compound	space group	observed	method	remark	result
CaLaTc4Si4	Cmmm, no. 65	-	r2SCAN meta-GGA	the magnetic order is undecided	net magnetic moment μ 0.00 Bohr magnetons per atom
CaCu4Ga	P-6m2, no. 187	-	DFT (PBE)	-	mean atomic volume 15.9 A^3/atom
HgCd2Br6	P-31m, no. 162	-	r2SCAN meta-GGA	-	ion-clamped dielectric constant (r²SCAN) 4.19
K2MgMo2O8·2H2O	P-1, no. 2	-	r2SCAN+rVV10	-	maximum Brillouin figure of merit n⁷p²/(ρv) 231 10⁻⁹ m² s/kg; pressure derivative of the average refractive index (dn/dP) 13.88 10⁻³ per GPa; max. stress optical coefficient (SOC) 5.71 per TPa; max. AOFM for longitudinal acoustic waves 10.14 10⁻¹⁵ s³/kg
montroydite (HgO)	-	density = 11.23 g/cm³ (orthorhombic)	r2SCAN+D4	-	ρ_calc 10.99 g/cc; energy above the lowest-energy combination of other phases -409 meV atom⁻¹
BaAlGe	P63/mmc, no. 194	BaAlGe (P-6m2): superconducting temperature = 6.3 K (by magnetic susceptibility, on a pressed powder)	isotropic Eliashberg theory in PBEsol	-	isotropic Eliashberg T_c 6.3 K
NaCaAs	Pnma, no. 62	-	HSE06 hybrid DFT	-	calculated band gap E_g 1.79 eV
BiSb	P4/mmm, no. 123	-	vdW-DF-cx	-	net magnetic moment μ 0.00 Bohr magnetons per atom